Co3YB2 in P6/mmm; LAK; unit-cell edge length a: 5.115 Å; cell length c: 2.992 Å [experiment: a = 5.042 Å (298 K)]
Pd3P2S8 in P-3m1; DFT (r2SCAN); unit-cell edge length a: 7.055 Å; cell length c: 7.317 Å [experiment: a = 6.836, c = 7.239 Å (trigonal, single crystal)]
InLa4SbS9 in P4_12_12; RPBE; unit-cell edge length a: 10.569 Å; cell length c: 28.709 Å [experiment: a = 10.273, c = 28.312 Å (293 K, diffraction)]
hcp Dy in P63/mmc; vdW-DF-cx; unit-cell edge length a: 3.543 Å; cell length c: 5.529 Å [experiment: a = 3.57 Å (hcp, 298 K)]
AlB2-type TaB2 in P6/mmm; PBE+D3; unit-cell edge length a: 3.076 Å; cell length c: 3.291 Å [experiment: a = 3.078, c = 3.265 Å (AlB2 type)]
Rb2In2Te6O16 in P-1; PBE0; unit-cell edge length a: 5.813 Å; cell length b: 7.723 Å; cell length c: 11.216 Å; lattice angle α: 79.07 °; β angle: 89.61 °; unit-cell parameter γ: 72.39 °
gadolinium aluminate perovskite; DFT (r2SCAN); unit-cell edge length a: 5.307 Å; cell length b: 7.444 Å; cell length c: 5.247 Å [experiment: a = 5.305, b = 7.449, c = 5.254 Å (295 K, diffraction, on the paper's own axes)]
NaCeP2Se6 in P21/c; rVV10; unit-cell edge length a: 12.250 Å; cell length b: 7.724 Å; cell length c: 11.823 Å; β angle: 111.24 °
Li3N in P6/mmm; DFT (r2SCAN); unit-cell edge length a: 3.613 Å; cell length c: 3.861 Å [experiment: a = 3.658 Å (hexagonal)]
niobium pentafluoride in C2/m; rev-vdW-DF2; unit-cell edge length a: 9.616 Å; cell length b: 14.482 Å; cell length c: 5.086 Å; β angle: 97.05 ° [experiment: a = 9.627, b = 14.456, c = 5.128 Å (293 K, powder XRD, on the paper's own axes)]
ZnSc2S4 in Fd-3m; DFT (PBE); unit-cell edge length a: 10.543 Å [experiment: a = 10.491 Å (powder XRD)]
L12 AuCu3 in Pm-3m; rVV10; unit-cell edge length a: 3.809 Å [experiment: a = 3.748 Å (AuCu3 I, 291 K, X-ray diffraction)]
YNaTe4O10 in P4_2/nbc; PBE+D3; unit-cell edge length a: 8.960 Å; cell length c: 13.515 Å [experiment: a = 8.934, c = 13.485 Å (298 K, diffraction)]
La5Ge3 in P63/mcm; B3LYP; unit-cell edge length a: 9.116 Å; cell length c: 7.114 Å [experiment: a = 8.96, c = 6.8 Å (hexagonal)]
SmK3As2S8 in C2/c; r²SCANh; unit-cell edge length a: 10.455 Å; cell length b: 19.010 Å; cell length c: 8.915 Å; β angle: 117.16 °
L21 GaTiNi2; PBE0; unit-cell edge length a: 5.832 Å [experiment: a = 5.88 Å (diffraction)]
BiRbGeS4 in P2_1/c; DFT (r2SCAN); unit-cell edge length a: 6.657 Å; cell length b: 6.913 Å; cell length c: 18.087 Å; β angle: 108.11 °
diyttrium carbide electride in R-3m; DFT-LDA; unit-cell edge length a: 3.524 Å; cell length c: 18.119 Å [experiment: a = 3.625, c = 17.964 Å (diffraction)]
alpha-As2Te3 in C2/m; DFT-LDA; unit-cell edge length a: 13.946 Å; cell length b: 4.006 Å; cell length c: 9.667 Å; β angle: 96.41 ° [experiment: a = 14.342, b = 4.016, c = 9.89 Å (300 K, powder X-ray diffraction, on the paper's own axes)]
cerous oxide in P-3m1; BLYP; unit-cell edge length a: 3.889 Å; cell length c: 6.213 Å [experiment: a = 3.888, c = 6.062 Å (hexagonal)]
FeBr2 in P-3m1; r²SCANh; unit-cell edge length a: 3.774 Å; cell length c: 6.488 Å [experiment: a = 3.74, c = 6.171 Å (hexagonal)]
hcp yttrium in P6_3/mmc; MS2; unit-cell edge length a: 3.639 Å; cell length c: 5.808 Å [experiment: a = 3.65, c = 5.741 Å (hcp, 298 K)]
InSb2Se4Br in C2/m; HSEsol; unit-cell edge length a: 20.863 Å; cell length b: 3.974 Å; cell length c: 12.003 Å; β angle: 119.30 ° [experiment: a = 20.772, b = 4.002, c = 11.939 Å (293 K, X-ray diffraction, on the paper's own axes)]
Ru2Si3 in Pbcn; OFR2; unit-cell edge length a: 11.072 Å; cell length b: 8.942 Å; cell length c: 5.531 Å [experiment: a = 10.991, b = 8.905, c = 5.495 Å (diffraction, on the paper's own axes)]